Calculated properties

ordered CdS0.8Se0.2 (Imm2), under uniaxial strain of -1.2% in the [001] direction | PBEsol | first-shell Se bond distance (max.): 2.626 Å | ⟨ε⊥⟩: 0.508 %
Fe3Cu3Sn2 (P-6m2) | PW91 | electronic density of states at the Fermi level N(EF): 0.439 states/eV per atom | electron spin polarization in an energy window around EF: -11.14 % | maximum local spin moment: 2.339 μ_B
B1 lithium chloride, -1% equibiaxial strain in (001) | r²SCAN+D3(BJ) | average volume per atom: 15.7 Å^3/atom; vs observed: unstrained LiCl (Fm-3m): volume 17.00 Å³/atom (diffraction)
Ti4C3N (Pm-3m) | PBEsol (remark: without LO-TO splitting) | highest-frequency Γ mode without LO–TO splitting: 604 1/cm